DFT results

Q: What does PBEsol give for stannite Cu2CdSiTe4 (space group I-42m) (+2.4% uniaxial strain along [110])?
A: The a is 6.176 Å, the cell parameter along the c axis is 11.62 Å, the D_calc is 5.831 g/cc, the average distance from each atom to its closest neighbor is 2.589 Å, the shortest center-to-vertex distance in the Si coordination polyhedron is 2.557 Å and the maximum first-shell Si–neighbour separation r_max is 2.565 Å.
Measurements on unstrained Cu2CdSiTe4 (stannite, I-42m) find a density of 5.86 g/cm³ (300 K, X-ray). Measurements on unstrained Cu2CdSiTe4 (tetragonal, I-42m) find a = 6.12, c = 11.79 Å.

Task: estimate the PBE result for GeRuSe4 (space group Cmmm) (pressurized to 1 GPa).
Answer: a 8.243 Å, lattice constant b 8.241 Å, cell parameter along the c axis 3.933 Å, D_calc 6.087 g/cc, average distance from each atom to its closest neighbor 2.496 Å and shortest center-to-vertex distance in the Ru coordination polyhedron 2.478 Å

Q: What does rev-vdW-DF2 give for WMoSTe3 (space group P3m1) (+1% biaxial strain in the (0001) plane)?
A: The a is 3.475 Å, the cell parameter along the c axis is 13.55 Å, the D_calc is 8.141 g/cc, the average distance from each atom to its closest neighbor is 2.643 Å, the shortest center-to-vertex distance in the Mo coordination polyhedron is 2.469 Å and the maximum first-shell Mo–neighbour separation r_max is 2.740 Å.

Task: estimate the PBE result for ordered In0.25Ga0.75N (space group Cm) (under biaxial strain of -1% in the (100) plane).
Answer: a 12.22 Å, lattice constant b 3.271 Å, cell parameter along the c axis 5.687 Å, D_calc 6.255 g/cc, average distance from each atom to its closest neighbor 1.981 Å and shortest center-to-vertex distance in the Ga coordination polyhedron 1.932 Å

Task: estimate the PBE result for NbNBr (space group Cmmm).
Answer: a 6.738 Å, lattice constant b 9.755 Å, cell parameter along the c axis 3.197 Å, D_calc 5.905 g/cc and average distance from each atom to its closest neighbor 2.244 Å

Task: estimate the PBE result for Na2FeO4 (sodium ferrate(VI)) (space group Cmcm) (ISPIN = 1).
Answer: a 5.862 Å, lattice constant b 9.319 Å, cell parameter along the c axis 7.213 Å, D_calc 2.795 g/cc and average distance from each atom to its closest neighbor 1.862 Å
As measured, Na2FeO4 (Cmcm) has a = 5.675, b = 9.349, c = 7.16 Å (powder, diffraction cell quoted from ICSD 50478, on the paper's own axes).

Q: What does PBE give for hexagonal MnCoGe?
A: The a is 4.080 Å, the cell parameter along the c axis is 5.124 Å, the D_calc is 8.384 g/cc, the average distance from each atom to its closest neighbor is 2.425 Å, the shortest center-to-vertex distance in the Mn coordination polyhedron is 2.562 Å and the maximum first-shell Mn–neighbour separation r_max is 2.682 Å.
In the lab, it shows a = 4.067, c = 5.284 Å (neutron diffraction).

Task: estimate the PBE+U result for CsNa2Ni2F7 (space group I4/mmm).
Answer: a 4.106 Å and cell parameter along the c axis 20.22 Å

Task: estimate the PBEsol result for orthorhombic barium metatitanate (under biaxial strain of +1.2% in the (001) plane).
Answer: a 4.009 Å, lattice constant b 5.752 Å, cell parameter along the c axis 5.674 Å, D_calc 5.919 g/cc, average distance from each atom to its closest neighbor 2.071 Å and shortest center-to-vertex distance in the O coordination polyhedron 1.863 Å
Experiment gives BaTiO3 (Amm2) a = 3.99, b = 5.669, c = 5.682 Å (diffraction, on the paper's own axes). Experiment gives unstrained BaTiO3 (phase not stated) a density of 5.9 g/cm³ (described as isotropic).

Task: estimate the PBEsol result for Fe3NiN (space group Pm-3m).
Answer: a 3.712 Å, D_calc 7.801 g/cc and average distance from each atom to its closest neighbor 2.010 Å
In the lab, it shows a = 3.79 Å (cubic, 293 K).

Q: What does r2SCAN give for Zr4WSi5 (space group R-3m) (pressurized to 6 GPa)?
A: The a is 3.719 Å, the cell parameter along the c axis is 45.10 Å, the D_calc is 6.355 g/cc, the average distance from each atom to its closest neighbor is 2.605 Å, the shortest center-to-vertex distance in the Si coordination polyhedron is 2.483 Å and the maximum first-shell Si–neighbour separation r_max is 2.662 Å.

Q: What does PBEsol give for RhNiAl2 (space group P4/mmm)?
A: The a is 2.931 Å, the cell parameter along the c axis is 5.810 Å, the D_calc is 7.173 g/cc and the average distance from each atom to its closest neighbor is 2.513 Å.

Task: estimate the rev-vdW-DF2 result for CoAgTe4 (space group P2/m) (under biaxial strain of +0.75% in the (001) plane).
Answer: a 5.244 Å, lattice constant b 3.953 Å, cell parameter along the c axis 7.265 Å, D_calc 7.474 g/cc, average distance from each atom to its closest neighbor 2.602 Å and shortest center-to-vertex distance in the Co coordination polyhedron 2.543 Å

Q: What does PBE give for MoGe (space group P2_13)?
A: The a is 5.000 Å, the D_calc is 8.955 g/cc, the average distance from each atom to its closest neighbor is 2.508 Å, the shortest center-to-vertex distance in the Ge coordination polyhedron is 2.508 Å and the maximum first-shell Ge–neighbour separation r_max is 3.087 Å.

Task: estimate the r2SCAN result for ZrPtP2Cl2 (space group P2/m).
Answer: a 5.981 Å, lattice constant b 3.904 Å, cell parameter along the c axis 6.095 Å, D_calc 5.575 g/cc, average distance from each atom to its closest neighbor 2.384 Å and β angle of the conventional unit cell 118.7 degrees

Q: What does PBEsol give for Hf4CrN5 (space group I4/m) (under biaxial strain of -3% in the (001) plane)?
A: The a is 6.776 Å, the cell parameter along the c axis is 4.508 Å, the D_calc is 13.41 g/cc, the average distance from each atom to its closest neighbor is 2.115 Å, the shortest center-to-vertex distance in the Hf coordination polyhedron is 2.115 Å and the maximum first-shell Hf–neighbour separation r_max is 2.255 Å.

Task: estimate the r2SCAN result for Nb2RuCu (space group P4/mmm).
Answer: a 3.008 Å, cell parameter along the c axis 6.831 Å, D_calc 9.418 g/cc and average distance from each atom to its closest neighbor 2.723 Å

Task: estimate the PBE+D3(BJ) result for ordered WS0.25Se1.75 (space group P3m1).
Answer: a 3.261 Å, cell parameter along the c axis 25.39 Å, D_calc 9.377 g/cc, average distance from each atom to its closest neighbor 2.513 Å, shortest center-to-vertex distance in the S coordination polyhedron 2.423 Å and maximum first-shell S–neighbour separation r_max 2.423 Å

Task: estimate the PBEsol result for RuFe6 (space group C2/m) (uniaxial strain ε = +3% along [010]).
Answer: a 16.09 Å, lattice constant b 4.116 Å, cell parameter along the c axis 2.461 Å, D_calc 8.926 g/cc, average distance from each atom to its closest neighbor 2.411 Å and shortest center-to-vertex distance in the Ru coordination polyhedron 2.461 Å

Q: What does LDA give for skutterudite CeRu4P12 (pressurized to 4 GPa)?
A: The a is 7.915 Å, the D_calc is 6.135 g/cc, the average distance from each atom to its closest neighbor is 2.335 Å, the shortest center-to-vertex distance in the Ru coordination polyhedron is 2.304 Å, the maximum first-shell Ru–neighbour separation r_max is 2.304 Å and the volumetric strain is -2.018 %.
As measured, CeRu4P12 (Im-3) at ambient pressure has a = 8.038 Å (X-ray diffraction).

Q: What does PBE give for Sc2InGaO6 (space group P-3m1)?
A: The a is 3.402 Å, the cell parameter along the c axis is 12.59 Å, the D_calc is 4.873 g/cc, the average distance from each atom to its closest neighbor is 2.086 Å, the shortest center-to-vertex distance in the In coordination polyhedron is 2.239 Å and the maximum first-shell In–neighbour separation r_max is 2.239 Å.

Task: estimate the PBE+D3(BJ) result for ordered ZrSnS0.5Se3.5 (space group Cm) (under biaxial strain of -3% in the (100) plane).
Answer: a 25.26 Å, lattice constant b 3.634 Å, cell parameter along the c axis 6.481 Å, D_calc 5.774 g/cc, average distance from each atom to its closest neighbor 2.646 Å and shortest center-to-vertex distance in the S coordination polyhedron 2.492 Å

Q: What does PBE give for Ru2CoAl3 (space group Pmmm)?
A: The a is 2.982 Å, the lattice constant b is 4.176 Å, the cell parameter along the c axis is 12.52 Å, the D_calc is 7.288 g/cc and the average distance from each atom to its closest neighbor is 2.543 Å.

Task: estimate the PBE+D3(BJ) result for ordered AlSe0.5S0.5 (space group P-6m2) (pressurized to 2 GPa).
Answer: a 3.597 Å, cell parameter along the c axis 15.47 Å, D_calc 3.161 g/cc, average distance from each atom to its closest neighbor 2.365 Å, shortest center-to-vertex distance in the Al coordination polyhedron 2.319 Å and maximum first-shell Al–neighbour separation r_max 2.550 Å

Task: estimate the PBE result for Zr3O (space group R-3c).
Answer: a 5.659 Å, cell parameter along the c axis 15.63 Å, D_calc 6.659 g/cc, average distance from each atom to its closest neighbor 2.275 Å, shortest center-to-vertex distance in the Zr coordination polyhedron 2.275 Å and maximum first-shell Zr–neighbour separation r_max 2.275 Å
Experiment gives it a = 5.63, c = 15.592 Å (diffraction).

Q: What does PBE give for CsTiBr3 (space group P6_3/mmc) (uniaxial strain ε = +3% along [1-100])?
A: The a is 8.144 Å, the cell parameter along the c axis is 5.992 Å, the D_calc is 4.137 g/cc, the average distance from each atom to its closest neighbor is 2.914 Å, the shortest center-to-vertex distance in the Cs coordination polyhedron is 3.836 Å and the maximum first-shell Cs–neighbour separation r_max is 4.095 Å.
In the lab, unstrained CsTiBr3 (hexagonal, P63/mmc) shows a = 7.64, c = 6.16 Å.

Q: What does PBEsol give for ordered Ge0.625Si0.375 (space group P3m1) (uniaxial strain ε = +0.8% along [1-100])?
A: The a is 3.965 Å, the cell parameter along the c axis is 25.85 Å, the D_calc is 4.244 g/cc, the average distance from each atom to its closest neighbor is 2.409 Å, the shortest center-to-vertex distance in the Ge coordination polyhedron is 2.395 Å and the maximum first-shell Ge–neighbour separation r_max is 2.474 Å.

Q: What does PBE give for AuLi5Cl6 (space group R3) (uniaxial strain ε = +1.2% along [0001])?
A: The a is 6.806 Å, the cell parameter along the c axis is 19.68 Å, the D_calc is 2.803 g/cc, the average distance from each atom to its closest neighbor is 2.395 Å, the shortest center-to-vertex distance in the Cl coordination polyhedron is 2.380 Å and the maximum first-shell Cl–neighbour separation r_max is 2.642 Å.

Task: estimate the PBE result for Na2O (sodium monoxide) (space group Pnma) (uniaxial strain ε = +2% along [100]).
Answer: a 6.249 Å, lattice constant b 3.741 Å, cell parameter along the c axis 7.102 Å, D_calc 2.479 g/cc, average distance from each atom to its closest neighbor 2.371 Å and shortest center-to-vertex distance in the Na coordination polyhedron 2.361 Å
When unstrained Na2O (Fm-3m) is measured, the density is 2.36 g/cm³.

Task: estimate the r2SCAN+D3(BJ) result for Se3Cl2 (space group P2_1/c) (uniaxial strain ε = -2.4% along [100]).
Answer: a 6.798 Å, lattice constant b 7.971 Å, cell parameter along the c axis 10.82 Å, D_calc 3.960 g/cc, average distance from each atom to its closest neighbor 2.301 Å and shortest center-to-vertex distance in the Se coordination polyhedron 2.223 Å

Q: What does PBE give for CoAl (cobalt monoaluminide) (space group Pmm2) (uniaxial strain ε = -1.5% along [001])?
A: The a is 3.130 Å, the lattice constant b is 4.006 Å, the cell parameter along the c axis is 7.788 Å, the D_calc is 5.844 g/cc, the average distance from each atom to its closest neighbor is 2.429 Å and the shortest center-to-vertex distance in the Al coordination polyhedron is 2.385 Å.
When unstrained CoAl (cubic, Pm-3m) is measured, the density is 6.04 g/cm³ (theoretical density).

Q: What does PBE give for Pm (space group Fm-3m)?
A: The a is 5.149 Å, the D_calc is 7.051 g/cc and the average distance from each atom to its closest neighbor is 3.641 Å.
Experimentally, Pm (hexagonal, P63/mmc) has a density of 7.22 g/cm³ (298 K).